First-principles data

We ran r²SCAN on Ag$_2$MgSiO$_4$ (I$\bar{4}$) (at p = 4 GPa) and found that its calculated lowest direct band-gap energy E$_{dir}$ is 1.531 eV.
We ran r²SCAN on MgCu4Sn-type MgLuNi$_4$ and found that its ΔH$_f$ is -0.38 eV/atom.
When monoclinic PbPtO4 (P2/m, No. 10) is calculated with HSE06 (remark: doubtful: it includes the strain energy of another functional's geometry), the ΔH$_f$ is -0.62 eV/atom.
When C$_{10}$H$_{12}$O$_8$ (P$\bar{1}$) (at p = 1 GPa) is calculated with LDA (remark: doubtful), the effective mass of electrons is 5.29 m_0.
We ran PBEsol on FePd$_4$ (I4/m) (120° spiral magnetic order) and found that its net magnetic moment μ is 0.00 μB per atom.
We ran optB88-vdW on NbZn$_2$Al (P4/mmm) and found that its ΔH$_f$ is -0.31 eV/atom.
We ran PET-OMat-S (machine-learned potential) on UIr$_3$B$_2$ (P6/mmm) (uniaxial strain ∥ [0001]: +1.5%) and found that its volume is 13.7 A^3/atom. Measurements on unstrained UIr3B2 (P6/mmm) find a volume of 13.24 Å³/atom (diffraction).
When In$_3$GaTe$_2$Se$_2$ (R3m) (-1.2% (0001) biaxial strain) is calculated with HSE06+D3, the unit cell dimension a is 4.063 Å, the cell length c is 52.68 Å, the density ρ is 5.473 g/cc, the mean nearest-neighbour distance is 2.688 Å, the shortest Ga–neighbor distance in the first coordination shell is 2.560 Å and the maximum first-shell bond length around gallium is 2.631 Å.
We ran HSE06+D3(BJ) on SrCaSb$_4$O$_8$ (Cm) and found that its energy at which optical absorption first reaches 10 per micrometre is 4.247 eV, its reflectivity at 589 nm is 12.31 %, its refractive index at 589 nm is 2.081, its k (589 nm) is 0.000, its refractive index at 193 nm is 2.210 and its k (193 nm) is 1.182.
We ran EAM (force field) on Co$_6$CuAu (P2/m) and found that its polycrystalline shear modulus in the Voigt-Reuss-Hill approximation is 52.11 GPa, its Young's modulus (Voigt–Reuss–Hill average) is 141.2 GPa, its Poisson's ratio (Voigt–Reuss–Hill average) is 0.354, its longitudinal wave velocity of the polycrystalline aggregate is 4.670 km/s, its transverse elastic wave velocity in the polycrystal is 2.218 km/s and its Debye temperature from elastic constants is 324.2 K.
When V$_5$In (Cmmm) is calculated with r²SCAN, the Debye temperature from elastic constants is 450.1 K.
We ran GLLB-SC on HfZrTi2O8 (Cm) and found that its effective mass of electrons is 1.25 m_0.